Simulation summary

## RbHgSbSe3 (P21/c), (001) face, 12.6-Å-thick slab
r2SCAN meta-GGA results
calculated bandgap energy: 1.50 eV
experiment: bulk RbHgSbSe3 (P21/c): band gap = 1.7 eV (powder, diffuse reflectance)

## CaPd4Ge2 (P42/mnm), Au substituting for Pd, 1 in 16
optB88-vdW results
density of states within about 0.4 eV of the Fermi energy: 0.458 states/eV per atom

## Y2Ge (P31m), neutral Ge vacancy (V_Ge) (site 1 of 2), 27-site supercell, μ_Y at the Y-rich limit
HSE06 hybrid DFT results
remark: doubtful: it includes the strain energy of another functional's geometry
ΔE_f: 1.40 eV

## Sr3NiAg (C2/m), (010) face, 8.2-Å-thick slab
HSE06 hybrid DFT results
remark: doubtful: it includes the strain energy of another functional's geometry
surface energy γ: 0.49 J m-2

## La2ScZrAs4 (P2/m), neutral Sc vacancy (V_Sc), 32 atoms/cell
r2SCAN meta-GGA results
density of states within about 0.4 eV of the Fermi energy: 0.209 states/eV per atom

## ordered Sc0.8Al0.2N (I4/m), neutral N vacancy (V_N) (next to 1 Al and 5 Sc), 30 atoms/cell
DFT (PBEsol) results
remark: doubtful
total spin moment m_s of the cell: 0.023 μB
largest on-site spin moment: 0.002 μB

## Al3PSb2 (Pm), neutral Sb vacancy (V_Sb) (site 2 of 4), 48-atom supercell, referenced to the pure elements
DFT (PBEsol) results
ΔE_f: 3.08 eV

## Sc3GaAlN5 (Imm2)
r²SCAN+D3(BJ)-ATM results
enthalpy of formation: -1.59 eV atom⁻¹

## CaMgO2, (010) slab, ~9 Å thick, outermost Mg replaced by Cu
HSE06 hybrid DFT results
ionisation energy: 5.17 eV

## ordered Zr0.5Ti0.5Se3 (P-1)
r²SCAN+D3(BJ) results
enthalpy of formation: -1.10 eV atom⁻¹

## Y4ScCu5 (P4/mmm), (110) face, 7.2-Å-thick slab
HSE12 results
calculated bandgap energy: 0.00 eV

## Mg5Se3STe (Cm)
DFT (PBEsol) results
reciprocal of the direction-averaged inverse hole effective mass: 0.669 m_0
mixing energy relative to Mg5Se4Te and Mg5S4Te in the I4/m structure: 3.297 meV atom⁻¹